Computed values

With r²SCAN+D3, under hydrostatic pressure, we obtain for iron(III) oxychloride (Pmmn, #59) a bulk elastic modulus of 28 GPa. Experimentally, it has a bulk modulus of 45 GPa (FeOCl type, 6 K, XRD equation of state).
With PBEsol, Reuss's bound at 300 K, on the crystal relaxed again in that, we obtain for EuIrGe3 (I4mm, #107) a bulk elastic modulus of 101 GPa. In the lab, EuIrGe3 (I4mm) shows a bulk modulus of 101.4 GPa (powder, synchrotron XRD in neon).
With DFT (LDA), we obtain for cyanospinel dipotassium tetracyanozincate a bulk elastic modulus of 23 GPa.
Calculations on Ti2CS (P6_3/mmc, #194) with PET-OMat, Reuss's bound at 300 K, on a structure that the potential relaxed and DFT didn't yield a bulk elastic modulus of 176 GPa. In experiments on it, the bulk modulus is 191 GPa (MAX phase).
Calculations on alunite (KAl3(SO4)2(OH)6) with BEEF-vdW yield a bulk elastic modulus of 50 GPa.
With vdW-DF-cx, we obtain for elemental tantalum (Im-3m, #229) a bulk elastic modulus of 209 GPa. As measured, it has a bulk modulus of 200 GPa (298 K, isothermal).
Calculations on magnesite (magnesium carbonate) with PET-MAD, Reuss's bound at 300 K, on a structure that the potential relaxed and DFT didn't yield a bulk elastic modulus of 100 GPa. Measurements on MgCO3 (R-3c) find a bulk modulus of 103 GPa (magnesite).
With revPBE+D3, we obtain for strontianite (SrCO3) (Pnma) a bulk elastic modulus of 58 GPa. In experiments on it, the bulk modulus is 58 GPa (strontianite, isothermal, pressure derivative assumed 4, DAC compression).